Computed values

Experiment gives Na (Im-3m) at ambient pressure a plasma energy of 5.7 eV (by fitting optical data).
Q: What does r²SCAN+D3(BJ) give for body-centered cubic elemental sodium (at 4 GPa)?
A: The N(E) within ~0.2 eV of EF is 0.370 states/eV per atom, the ⟨vF⟩ is 11.95 10⁵ m/s, the unscreened plasma energy averaged over polarisation directions is 7.076 eV and the ⟨ρλ⟩ (orientational average) is 11.40 10⁻¹⁶ Ω m².

Task: estimate the PBEsol+U result for CsCl-type LaAg.
Answer: N(E) within ~0.2 eV of EF 1.078 states/eV per atom and ⟨vF⟩ 4.615 10⁵ m/s

Q: What does LDA+U give for MoCrSe6 [Pm] (remark: doubtful)?
A: The N(E) within ~0.2 eV of EF is 0.269 states/eV per atom.

Q: What does RPBE give for AgSbSe2 (silver antimony diselenide) [P4/mmm, No. 123] (+1.5% uniaxial strain along [110])?
A: The N(E) within ~0.2 eV of EF is 0.300 states/eV per atom, the ⟨vF⟩ is 4.020 10⁵ m/s, the energy relative to the unstrained structure is 1.319 meV/atom and the uniaxial stress σ (positive in tension) is 1.059 GPa.

Q: What does revTPSS give for PdCoNi [I4mm, No. 107]?
A: The N(E) within ~0.2 eV of EF is 1.069 states/eV per atom, the ⟨vF⟩ is 2.385 10⁵ m/s, the near-EF spin polarization is -76.78 % and the max. atomic spin moment ms is 1.978 μ_B.

Task: estimate the DFT (LDA) result for B2 RuTi [Pm-3m, No. 221].
Answer: N(E) within ~0.2 eV of EF 0.271 states/eV per atom and ⟨vF⟩ 6.799 10⁵ m/s

Task: estimate the LAK result for TaNb2 [Fmmm] (-2.4% biaxial strain in the (001) plane, other dimensions held).
Answer: N(E) within ~0.2 eV of EF 1.250 states/eV per atom and ⟨vF⟩ 5.162 10⁵ m/s

Task: estimate the revTPSS result for NbReS2Se2 [R3m, No. 160] (+1% biaxial strain in the (0001) plane) (remark: doubtful: the average over energy may be far from the value at the Fermi level itself, and can even change the other way).
Answer: N(E) within ~0.2 eV of EF 0.647 states/eV per atom

Task: estimate the AM05 result for ordered Hf0.8Zr0.2N [R-3m, No. 166] (+3% biaxial strain in the (010) plane).
Answer: N(E) within ~0.2 eV of EF 0.302 states/eV per atom, energy relative to the unstrained structure 33.18 meV/atom and average in-plane normal stress (+ tensile, − compressive) 14.73 GPa

Q: What does r²SCAN+SOC give for SbTaSe4 [Cmmm, No. 65]?
A: The N(E) within ~0.2 eV of EF is 0.208 states/eV per atom.

Task: estimate the DFT (PBEsol) result for Fe6PtNi [P4/mmm, No. 123].
Answer: N(E) within ~0.2 eV of EF 0.990 states/eV per atom, near-EF spin polarization -55.31 % and max. atomic spin moment ms 2.688 μ_B

Task: estimate the r²SCAN+rVV10 result for EuTiO3 (europium(II) titanate) [Pm-3m, No. 221] (remark: doubtful).
Answer: N(E) within ~0.2 eV of EF 0.706 states/eV per atom and near-EF spin polarization 74.79 %

Q: What does DFT (PBEsol) give for HfNbO4 [P-4m2, No. 115] (at 15 GPa)?
A: The N(E) within ~0.2 eV of EF is 0.655 states/eV per atom.

Q: What does PBE+D3(BJ) give for rock-salt tin monophosphide (+3% uniaxial strain along [001])?
A: The N(E) within ~0.2 eV of EF is 0.331 states/eV per atom, the ⟨vF⟩ is 13.34 10⁵ m/s, the energy relative to the unstrained structure is 9.187 meV/atom and the uniaxial stress σ (positive in tension) is 4.387 GPa.

Measurements on Ni (fcc, Fm-3m) find an ordered moment of 0.6 μB (for Ni, 0 K, neutron diffraction).
Task: estimate the DFT (PBEsol) result for Ni (nickel) [Im-3m, No. 229].
Answer: N(E) within ~0.2 eV of EF 1.673 states/eV per atom, ⟨vF⟩ 2.652 10⁵ m/s, near-EF spin polarization -62.44 % and max. atomic spin moment ms 0.551 μ_B

Q: What does DFT (PBE) give for NiSn [Pm-3m, No. 221] (on the lattice of NiAl)?
A: The N(E) within ~0.2 eV of EF is 0.339 states/eV per atom, the ⟨vF⟩ is 6.033 10⁵ m/s and the max. atomic spin moment ms is 0.000 μ_B.

Task: estimate the DFT (PBEsol) result for B20 PtAl (remark: doubtful).
Answer: N(E) within ~0.2 eV of EF 0.174 states/eV per atom

Task: estimate the DFT (PBE) result for zinc-blende hafnium(III) nitride.
Answer: N(E) within ~0.2 eV of EF 0.324 states/eV per atom and ⟨vF⟩ 7.369 10⁵ m/s

Task: estimate the r²SCAN+rVV10 result for MnFeCo3Pd3 [Pmmm, No. 47] (+4.5% shear strain between [100] and [001]).
Answer: N(E) within ~0.2 eV of EF 0.638 states/eV per atom, near-EF spin polarization -57.36 % and max. atomic spin moment ms 3.508 μ_B

Task: estimate the DFT (PBEsol) result for MnFe3N [P4/mmm, No. 123].
Answer: N(E) within ~0.2 eV of EF 1.152 states/eV per atom, near-EF spin polarization -33.28 % and max. atomic spin moment ms 2.962 μ_B

Task: estimate the DFT (PBE) result for SrTaNb2O6 [Amm2, No. 38] (+1.6% uniaxial strain along [001], other dimensions held).
Answer: N(E) within ~0.2 eV of EF 0.291 states/eV per atom

Q: What does DFT (PBEsol) give for La2NiSi6 [Amm2, No. 38] (on the lattice of La2PtSi6)?
A: The N(E) within ~0.2 eV of EF is 0.365 states/eV per atom.

Task: estimate the DFT (PBEsol) result for TaNbCo6 [P4/mmm] (+3% uniaxial strain along [001]).
Answer: N(E) within ~0.2 eV of EF 1.054 states/eV per atom, energy relative to the unstrained structure 9.060 meV/atom and uniaxial stress σ (positive in tension) 8.335 GPa

Task: estimate the DFT (PBEsol) result for InGa2TiSb4 [Pmm2, No. 25] (on the lattice of InGa2AlSb4) (remark: doubtful).
Answer: N(E) within ~0.2 eV of EF 0.544 states/eV per atom

Q: What does RPBE give for NbZr3N4 [Cmmm, No. 65] (+4.5% shear strain between [001] and [100])?
A: The N(E) within ~0.2 eV of EF is 0.396 states/eV per atom.

Q: What does RPBE give for NbW2Si6 [C222]?
A: The N(E) within ~0.2 eV of EF is 0.252 states/eV per atom.

Task: estimate the DFT (PBEsol) result for RuPdPtNi [Pmmm].
Answer: N(E) within ~0.2 eV of EF 1.516 states/eV per atom and ⟨vF⟩ 2.958 10⁵ m/s

Q: What does DFT (PBE) give for bcc titanium?
A: The N(E) within ~0.2 eV of EF is 2.306 states/eV per atom and the ⟨vF⟩ is 2.973 10⁵ m/s.

Task: estimate the DFT (PBE) result for ZrNb2N3 [Immm, No. 71] (+2.4% biaxial strain in the (100) plane).
Answer: N(E) within ~0.2 eV of EF 0.392 states/eV per atom, energy relative to the unstrained structure 21.03 meV/atom and average in-plane normal stress (+ tensile, − compressive) 12.27 GPa

As measured, Ag (Fm-3m) has a plasma energy of 9.1 eV (Drude model parameter).
Q: What does DFT (PBE) give for Ag (metallic silver)?
A: The N(E) within ~0.2 eV of EF is 0.275 states/eV per atom, the ⟨vF⟩ is 13.95 10⁵ m/s, the unscreened plasma energy averaged over polarisation directions is 8.986 eV and the ⟨ρλ⟩ (orientational average) is 8.678 10⁻¹⁶ Ω m².

Task: estimate the DFT (PBEsol) result for Ta3Ru2 [P4/mmm, No. 123] (at 3 GPa).
Answer: N(E) within ~0.2 eV of EF 0.950 states/eV per atom

Q: What does DFT (r2SCAN) give for Ga2NP [P3m1, No. 156]?
A: The N(E) within ~0.2 eV of EF is 0.058 states/eV per atom.